First-principles data

| Compound | Space group | Theory | Volume [Å³/atom] | experimental value |
|---|---|---|---|---|
| Hf3Mg5 | P4/mmm, no. 123 | r2SCAN meta-GGA | 22 | - |
| stannous sulfate (SnSO4) | P-1, no. 2 | r²SCAN+rVV10 | 14 | SnSO4 (Pnma): volume = 13.87 Å³/atom (diffraction) |
| InTi4C | Cmcm, no. 63 | r2SCAN meta-GGA | 16 | - |
| KAmS2O8 | P-1, no. 2 | r2SCAN meta-GGA | 13 | - |
| Zr11VO24 | Pmm2 | r²SCAN+U | 11 | - |
| GaNi2Sc2 | Cmmm, no. 65 | r2SCAN meta-GGA | 16 | - |
| Mo2Ti2C3 | C2/m, no. 12 | r2SCAN meta-GGA | 11 | - |
| ZnCuMn4N2 | Amm2, no. 38 | r2SCAN meta-GGA | 12 | - |
| MgHf2Pt3 | Imma | r2SCAN meta-GGA | 18 | - |
| Ni6Si5 | P21/m | r2SCAN meta-GGA | 12 | - |
| Co5Ge2 | P63cm, no. 185 | r2SCAN meta-GGA | 12 | - |
| Co4LaBaAs4 | P4/mmm, no. 123 | r2SCAN meta-GGA | 19 | - |
| Ru3FeHf4 | Pmmm, no. 47 | r2SCAN meta-GGA | 17 | - |
| AlAu2Mg | P63/mmc, no. 194 | r2SCAN meta-GGA | 18 | - |
| Rh3InC | Pm-3m | r2SCAN meta-GGA | 14 | - |
| AgTl2CsBr4 | Cmcm, no. 63 | r²SCAN+rVV10 | 36 | - |
| RbTlSnSe3 | C2/m | r²SCAN+rVV10 | 34 | - |
| tungsten diiodide dioxide (WO2I2) | P4/mmm, no. 123 | r²SCAN+rVV10 | 27 | - |
| Al3Cu2FeZr2Hf | Amm2, no. 38 | r2SCAN meta-GGA | 16 | - |
| Mg7Eu6H26 | C2/m, no. 12 | r2SCAN meta-GGA | 11 | - |
| Na8Sb2Po | Immm, no. 71 | r²SCAN+rVV10 | 28 | - |
| zinc(II) selenide (ZnSe) | P42/mnm, no. 136 | r2SCAN meta-GGA | 24 | ZnSe (F-43m): volume = 22.76 Å³/atom (diffraction) |
| CaH4I2O10·4H2O | C2/c | r²SCAN+rVV10 | 9 | - |
| PdB2F8 | C2/m, no. 12 | r²SCAN+rVV10 | 12 | - |
| Zr2CoGa3 | P63/mmc | r2SCAN meta-GGA | 16 | - |
| CoNi2SbO6 | P1, no. 1 | r²SCAN+U | 10 | - |
| SrMgAl3 | I-4m2 | r2SCAN meta-GGA | 24 | - |
| C2H10As2N2O4 | C2/c | r²SCAN+rVV10 | 10 | volume = 9.94 Å³/atom (293 K, diffraction) |
| RhRuV2 | Amm2, no. 38 | r2SCAN meta-GGA | 13 | - |
| Sn2RbCs2F7 | C2/m, no. 12 | r2SCAN meta-GGA | 23 | - |
| Pd2BaP3 | P21/c, no. 14 | r2SCAN meta-GGA | 23 | - |
| Fe2PoBr8 | C2/m, no. 12 | r²SCAN+U+rVV10 | 32 | - |